{"formula": "Ga2Pt2Ca", "sg": "I4/mmm, tetragonal", "xc": "PBE", "ΔEf [eV/atom]": -0.8}
{"formula": "SrB2O4", "sg": "Pbcn, orthorhombic", "case": "compare: structure", "xc": "LDA", "LDA equilibrium volume [Å^3/atom]": 11.63, "energy of formation ΔEf (DFT-LDA) [eV/atom]": -3.006, "experiment": "volume 12.26 Å³/atom (293 K, diffraction)"}